First-principles data

compound, symmetry, system, method, remark, result, measured
corundum-type Ga2O3, -, -1.5% (0001) biaxial strain, PBEsol, -, electron effective mass 0.24 m_0, "Ga2O3 (alpha (corundum, rhombohedral), R-3c): electron mass 0.297 m_e (film, in the basal plane, infrared ellipsometry)"
Mg2GeSiN4, Pc, uniaxial strain ε = +1% along [100], LDA, -, distance from silicon to the furthest atom in its first coordination sphere 1.765 Å; mean lateral strain ε_lat -0.217 %, -
FePtNi2, P2/m, +0.75% (010) biaxial strain, EAM (force field), -, strain energy per atom 0.504 meV per atom; direction-averaged in-plane stress σ_ip (positive for tension) 0.897 GPa, -
VSiO4, I41md, -, AM05, -, total magnetic moment per atom 0.17 μB per atom, -
ZrSi5N8, R-3m, -, PBEsol, without LO-TO splitting, maximum zone-center phonon frequency (no LO-TO splitting) 926 1/cm, -
In2Ge4O11, P-1, -, LDA, -, electron effective mass 0.31 m_0, -
α-SnO, P4/nmm, -0.75% (001) biaxial strain, PBE+D3(BJ), -, cell parameter a 3.809 Å; c 4.779 Å; ρ_calc 6.453 g/cc; mean nearest-neighbour (NN) spacing 2.234 Å; smallest first-neighbour distance of tin 2.234 Å; distance from tin to the furthest atom in its first coordination sphere 2.234 Å, "unstrained SnO (tetragonal, P4/nmm): density 6.446 g/cm³ (273 K); unstrained SnO (tetragonal, PbO type, P4/nmm): a = 3.799, c = 4.841 Å (X-ray powder diffraction)"
Ag3Sn, P-6m2, at p = 2.5 GPa, LDA, -, volume strain ε_V -2.233 %, -
PbCl2, -, two-dimensional crystal, HSE06@PBE, -, VBM depth below vacuum 8.06 eV, -
4H-SiC, -, "biaxially strained by +3.6% in the (0001) plane, cell otherwise fixed", PBE, -, frequency of the lowest Γ-point optical mode (negative values denote imaginary frequencies) 189.8 1/cm; average high-frequency dielectric constant 7.326, "unstrained SiC (4H, P63mc): electronic permittivity 6.78 (along c)"
Bi4O4TeSe, Cmmm, uniaxial strain ε = +2% along [010], r2SCAN, -, distance from tellurium to the furthest atom in its first coordination sphere 3.932 Å; mean lateral strain ε_lat -0.374 %, -
VO2, I4/m, -, PET-OMat-S (machine-learned potential), doubtful: it relaxed to a cell whose proportions differ from the given one's by over 8%, atomic volume 12.7 A^3/atom, VO2 (P21/c): volume 9.79 Å³/atom (diffraction)
K3TaNb2O9, P4/mmm, -, r2SCAN, doubtful: it includes the strain energy of another functional's geometry, E_f -2.86 eV/atom, -
Pb3HfTi2O9, Cmmm, at p = 6 GPa, r2SCAN, -, distance from oxygen to the furthest atom in its first coordination sphere 2.060 Å; volume strain ε_V -3.140 %, -
Sn3As4, P63/m, -, PET-OMat-S (machine-learned potential), -, bulk modulus B_0 27 GPa, -
Ga6PSb5, Cm, -, PET-OMAD-S (machine-learned potential), without LO-TO splitting, maximum zone-center phonon frequency (no LO-TO splitting) 322 1/cm, -
ordered Sc0.5In0.5N, R-3m, uniaxial strain ε = +3% along [0001], PET-MAD-S 1.6 (machine-learned potential), -, strain energy per atom 11.44 meV per atom; uniaxial stress (tension positive) 10.28 GPa, -
Ba3B6Ge2O16, P-1, -1% (001) biaxial strain, PET-OMAD-S (machine-learned potential), -, atomic volume 11.6 A^3/atom, "unstrained Ba3B6Ge2O16 (P-1): volume 11.74 Å³/atom (293 K, diffraction)"
La2Pd4Ga3Al3, P6/mmm, -, PBE, -, mean density of states in a window of roughly ±0.4 eV centred on E_F 0.442 states/eV per atom, -
ordered WSe1.5Te0.5, -, "two-dimensional crystal, uniaxially strained in-plane by +1.5%, normal to a shortest lattice vector", PBEsol, doubtful, electron affinity 3.93 eV, -
Sn2SiGeO8, Pmmm, -, MACE-MPA-0 (machine-learned potential), -, atomic volume 10.8 A^3/atom, -
LuOI, P4/nmm, +1% (001) biaxial strain, PBE+D3(BJ), -, frequency of the lowest Γ-point optical mode (negative values denote imaginary frequencies) 49.83 1/cm; average high-frequency dielectric constant 5.070; mean long-wavelength refractive index 2.252; double refraction (n_e − n_o) -0.219, -
AlTaO4, Pbcn, uniaxial strain ε = -1% along [010], PBEsol, doubtful, electron effective mass 1.11 m_0, -
δ′-Ti2N, -, -1.6% (001) biaxial strain, PET-MAD-S 1.6 (machine-learned potential), -, atomic volume 12.3 A^3/atom, unstrained Ti2N (I41/amd): volume 12.58 Å³/atom (diffraction)